DFT results

crystal, space group, expt., theory, cell volume per atom [Å³ per atom]
rock-salt KBr, -, volume = 35.69 Å³/atom (diffraction), PBEsol+D3(BJ), 33.1
Ge4 La2 Ni3 Pt1, "P-4m2, tetragonal", -, r2SCAN+rVV10, 17.4
Pb4 S2 Se1, "C2/m, monoclinic", -, SevenNet-l3i5 (machine-learned potential), 29.7
Mn3FeC4, Pmm2, -, DFT-PBEsol, 9.1
ordered In0.4Al0.6P0.8Sb0.2, "R3m, rhombohedral", -, DFT (r2SCAN), 24.2
N8 U1 W3, "Pm-3m, cubic", -, TM, 10.4
Ir1 Mg1 O4, "P2_1/c, monoclinic", -, DFT (r2SCAN), 10.8
Sn3GeRuP4, P1, -, DFT-PBEsol, 20.7
Ag1 Cu1 Pt6 Zn1, "Fmm2, orthorhombic", -, HISS, 14.8
Mg4Pd2GaAl, P-6m2, -, PET-OMAD-S (machine-learned potential), 17.7
Ge1 Pt1 Rh1, "F-43m, cubic", -, r2SCAN+SOC, 15.8
Bi1 Ga4 P3, "P-43m, cubic", -, DFT (r2SCAN), 22.8
HfTi2Te6, P-31m, -, r2SCAN+D3(BJ), 28.3
Sc6IrRh3Sn2, I4mm, -, SevenNet-0 (machine-learned potential), 19.0
As1 In1 K1, "P-1, triclinic", -, hybrid DFT (HSE06), 31.4
Ag2 Ge1 S2 Te1, "Imm2, orthorhombic", -, DFT (r2SCAN), 25.3
Ag1 Au1 Ga4 La2, "Amm2, orthorhombic", -, hybrid DFT (HSE06), 21.3
Bi1 Ni2 O8 Sb1, "Imm2, orthorhombic", -, DFT (r2SCAN), 11.1
ordered Ga0.6Al0.4P, "Imm2, orthorhombic", -, PET-MAD-S 1.6+D3(BJ) (machine-learned potential), 20.1
Se2 Te1 Zn3, "Cc, monoclinic", -, DFT-PBEsol, 24.1
Sn4SbAs2, I-42m, -, r2SCAN+D3(BJ), 29.8
As4 Mo1 Nb2 Ta1, "P1, triclinic", -, DFT (r2SCAN), 17.1
As3 P2 Sb1 Sc3 Y3, "Cm, monoclinic", -, DFT (r2SCAN), 22.9
Ta10BiSb, C2/m, -, DFT-PBEsol, 18.3